Within BEEF-vdW, La$_{4}$Ag$_{3}$Au (P4/mmm) (P = 2 GPa) is found to have a calculated band gap of 0.00 eV.
Within vdW-DF3-opt1, Ir3Si2 (P-3m1) (-1% biaxial strain in the (0001) plane) is found to have a calculated band gap of 0.00 eV.
Within LDA, Hf$_{6}$CrSn$_{2}$ (P-62m) ((10-10) in-plane biaxial strain of +3.6%) is found to have a calculated band gap of 0.00 eV.
MgMnZn2N (P4/mmm) (at the lattice parameters of MgMnNi2N) was studied in LDA+SOC, where its calculated band gap equals 0.00 eV.
CdHg3Te4 (I-42m) was studied in vdW-DF3-opt1, where its calculated band gap equals 0.00 eV.
indium monosulfide (Pnnm) (under +2.25% shear between [010] and [100]) was studied in LDA (remark: doubtful: it relaxed to a cell whose proportions differ from the given one's by over 8%), where its calculated band gap equals 0.37 eV. Measurements on unstrained InS (Pnnm) find a band gap of 1.9 eV (single crystal, 300 K, optical measurements).
TiRh7 (Fm-3m) was studied in PBEsol, where its calculated band gap equals 0.00 eV.
Zr$_{3}$Ti$_{2}$Si$_{3}$ (Cmcm) ((100) in-plane biaxial strain of +1%) was studied in OFR2, where its calculated band gap equals 0.00 eV.
CdGa4Sb4S (R3m) (+2.4% uniaxial strain along [11-20], other dimensions held) was studied in r2SCAN, where its calculated band gap equals 0.22 eV.
Within LDA, MnAlSn (P4/nmm) (parallel spin configuration) is found to have a calculated band gap of 0.00 eV.
Within HSE06, CoPt5Si3 (I-4m2) is found to have a calculated band gap of 0.00 eV.
AuIn$_{2}$ (Fm-3m) ((110) in-plane biaxial strain of +1.5%) was studied in HSE06, where its calculated band gap equals 0.00 eV. When unstrained AuIn2 (Fm-3m) is measured, the band gap is 0 eV (a metal, no gap).